{"formula": "Pb4HgSSe4", "sg": "R3m", "xc": "PBEsol", "remark": "without LO-TO splitting", "highest optical phonon frequency at Γ [1/cm]": 217}
{"formula": "K3H2F", "sg": "P-3m1", "xc": "PBEsol+D3(BJ)-ATM", "remark": "without LO-TO splitting", "highest optical phonon frequency at Γ [1/cm]": 833}
{"formula": "NbW3", "sg": "P4/mmm", "xc": "HISS", "remark": "without LO-TO splitting", "highest optical phonon frequency at Γ [1/cm]": 279}
{"formula": "Hf6NiAl2", "sg": "P-62m", "xc": "r²SCAN", "remark": "without LO-TO splitting", "highest optical phonon frequency at Γ [1/cm]": 321}
{"formula": "tungsten thiotetrachloride", "sg": "P-1", "xc": "r²SCAN+D3(BJ)", "remark": "without LO-TO splitting", "highest optical phonon frequency at Γ [1/cm]": 572}
{"formula": "GaB3N3P", "sg": "R3m", "xc": "PBEsol", "remark": "without LO-TO splitting", "highest optical phonon frequency at Γ [1/cm]": 1165}
{"formula": "AgAuTe2", "sg": "C2/m", "xc": "HISS", "remark": "doubtful: it relaxed to a cell whose proportions differ from the given one's by over 8%; without LO-TO splitting", "highest optical phonon frequency at Γ [1/cm]": 185}
{"formula": "Ba2Mn2FeCoP4", "sg": "C222", "case": "pressure: 6 GPa", "xc": "PBEsol", "remark": "without LO-TO splitting", "highest optical phonon frequency at Γ [1/cm]": 458}
{"formula": "NaRb2TlBr6", "sg": "R-3", "case": "fixed NaRb2TlCl6 cell", "xc": "r²SCAN", "remark": "without LO-TO splitting", "highest optical phonon frequency at Γ [1/cm]": 256}
{"formula": "InGa2AlSb4", "sg": "P-42m", "case": "+2% biaxial strain in the (001) plane, other dimensions held", "xc": "SevenNet-l3i5 (machine-learned potential)", "remark": "without LO-TO splitting", "highest optical phonon frequency at Γ [1/cm]": 242}
{"formula": "In2Sc2AlN5", "sg": "R3m", "xc": "PBEsol", "remark": "without LO-TO splitting", "highest optical phonon frequency at Γ [1/cm]": 661}
{"formula": "BaVNiP2", "sg": "I-4m2", "case": "+1.6% biaxial strain in the (110) plane, other dimensions held", "xc": "r²SCAN", "remark": "without LO-TO splitting", "highest optical phonon frequency at Γ [1/cm]": 399}
{"formula": "Ag2CuSbTe4", "sg": "I-42m", "xc": "PET-OMAD-S (machine-learned potential)", "remark": "without LO-TO splitting", "highest optical phonon frequency at Γ [1/cm]": 176}
{"formula": "Li4BaSb2", "sg": "R-3m", "xc": "PBEsol", "remark": "without LO-TO splitting", "highest optical phonon frequency at Γ [1/cm]": 374}
{"formula": "CsRb2KH4", "sg": "P4/mmm", "case": "(001) in-plane biaxial strain of -1.5%", "xc": "PBEsol", "remark": "without LO-TO splitting", "highest optical phonon frequency at Γ [1/cm]": 669}
{"formula": "SnGeSi6", "sg": "Pmm2", "case": "pressure: 1 GPa", "xc": "PBEsol", "remark": "without LO-TO splitting", "highest optical phonon frequency at Γ [1/cm]": 484}
{"formula": "PdSn2", "sg": "Fm-3m", "xc": "LDA", "remark": "without LO-TO splitting", "highest optical phonon frequency at Γ [1/cm]": 146}
{"formula": "LaIrSiO", "sg": "P4/nmm", "xc": "HSE06", "remark": "without LO-TO splitting", "highest optical phonon frequency at Γ [1/cm]": 687}
{"formula": "Na2CaPbBr6", "sg": "R3", "xc": "HSE06", "remark": "without LO-TO splitting", "highest optical phonon frequency at Γ [1/cm]": 180}
{"formula": "ScNi4Au", "sg": "F-43m", "case": "+1.2% [111] uniaxial strain", "xc": "PET-MAD-S 1.6 (machine-learned potential)", "remark": "without LO-TO splitting", "highest optical phonon frequency at Γ [1/cm]": 363}
{"formula": "MgLa2Zn3Al4", "sg": "P-4m2", "xc": "HSE06", "remark": "without LO-TO splitting", "highest optical phonon frequency at Γ [1/cm]": 326}
{"formula": "ScIn2GaO6", "sg": "P-6m2", "xc": "r²SCAN", "remark": "without LO-TO splitting", "highest optical phonon frequency at Γ [1/cm]": 669}
{"formula": "KSrPdAg", "sg": "Amm2", "xc": "SevenNet-l3i5 (machine-learned potential)", "remark": "without LO-TO splitting", "highest optical phonon frequency at Γ [1/cm]": 140}
{"formula": "LiNbO3-type zinc metatitanate", "sg": "R3c", "case": "(0001) in-plane biaxial strain of +3%", "xc": "r²SCAN", "remark": "without LO-TO splitting", "highest optical phonon frequency at Γ [1/cm]": 749}
{"formula": "HgZn4Te5", "sg": "R3m", "case": "uniaxial strain ∥ [1-100]: +3%, transverse dimensions constant", "xc": "Stillinger-Weber (force field)", "remark": "without LO-TO splitting", "highest optical phonon frequency at Γ [1/cm]": 268}
{"formula": "TaSiC2", "sg": "P63mc", "xc": "PBEsol", "remark": "without LO-TO splitting", "highest optical phonon frequency at Γ [1/cm]": 730}
{"formula": "scheelite-type sodium bismuth tungstate", "sg": "I-4", "xc": "r²SCAN", "remark": "without LO-TO splitting", "highest optical phonon frequency at Γ [1/cm]": 917, "measured": "NaBiW2O8 (alloy, I41/a): highest zone-centre phonon = 910 cm⁻¹ (Raman)"}
{"formula": "L12 Pd3Sn", "sg": "Pm-3m", "case": "+3.6% biaxial strain in the (001) plane, other dimensions held", "xc": "AM05", "remark": "without LO-TO splitting", "highest optical phonon frequency at Γ [1/cm]": 177}
{"formula": "L12 CrPt3", "sg": "Pm-3m", "case": "(110) in-plane biaxial strain of +2.25%", "xc": "PBEsol", "remark": "without LO-TO splitting", "highest optical phonon frequency at Γ [1/cm]": 206}
{"formula": "ScPdP", "sg": "F-43m", "xc": "PBEsol", "remark": "without LO-TO splitting", "highest optical phonon frequency at Γ [1/cm]": 266}
{"formula": "InGa5Bi6", "sg": "P3m1", "case": "-3% biaxial strain in the (0001) plane, other dimensions held", "xc": "r²SCAN", "remark": "doubtful: differences from other cells or methods may come from unequal k-meshes, smearings or other settings; without LO-TO splitting", "highest optical phonon frequency at Γ [1/cm]": 194}
{"formula": "rhombohedral ScCuO2", "case": "-1.2% [0001] uniaxial strain", "xc": "r²SCAN", "remark": "without LO-TO splitting", "highest optical phonon frequency at Γ [1/cm]": 717}